DFT results

We ran HSE06@PBE on the (11-20) surface of HfSiC2 (space group R3m) (9.9 Å film) and found that its calculated lowest direct bandgap is 1.688 eV.
We ran r²SCAN on a free-standing 2D crystal of HfPtSSe3 (space group Pm, no. 6) (2 layers) (remark: doubtful) and found that its conduction-band effective mass is 0.54 m_e.
We ran PBEsol on the (0001) surface of alpha-quartz GeO2 (space group P3221) (5.7 Å film) and found that its electron affinity is 6.1 eV.
We ran LDA on the aluminium tantalate (100) surface (space group I-4m2, no. 119) (7.6 Å film) and found that its ionization potential (IP) is 7.3 eV.
We ran PET-OMAD-S (machine-learned potential) on ordered PdSi0.5Ge0.5 (space group P21, no. 4) (remark: doubtful: it relaxed to a cell whose proportions differ from the given one's by over 8%) and found that its bulk modulus B_0 is 145 GPa.
We ran MACE-MPA-0 (machine-learned potential) on the ordered MoAs0.5P0.5 (100) surface (space group Pmn21, no. 31) (8.3 Å film) and found that its γ_surf is 1.8 J m-2.
When the calcium nitride fluoride (11-20) surface (space group R-3m, no. 166) (7.1 Å film) is calculated with PBE, the average nearest-neighbor distance ⟨d_NN⟩ is 2.293 angstrom, the geometric slab thickness excluding atomic radii is 5.105 angstrom and the minimum distance between any two atoms is 2.265 angstrom.
When ordered K0.5Na0.5AgSe (space group Cm, no. 8) is calculated with SevenNet-0 (machine-learned potential), the formation energy is -0.6 eV atom⁻¹.
We ran WC on neutral Li in an interstitial position in benitoite (BaTiSi3O9) (28-atom cell) and found that its calculated largest spacing between adjacent energy levels near the Fermi level is 3.503 eV and its calculated highest occupied to lowest unoccupied eigenvalue gap is 0.062 eV.
When HfSi (Pnma) is measured, the volume is 16.97 Å³/atom (diffraction). When FeB-type HfSi (space group Pnma) is calculated with r²SCAN, the average volume per atom is 17 Å³/atom.
We ran PET-OMat-S+D3(BJ) (machine-learned potential) on a free-standing 2D crystal of indium oxide bromide (space group Pmmn, no. 59) (1 layer) and found that its cleavage energy is 0.2 J m-2.
When In5AlAs2P4 (space group Pmm2, no. 25) is calculated with PBEsol, the bulk modulus B_0 is 66 GPa.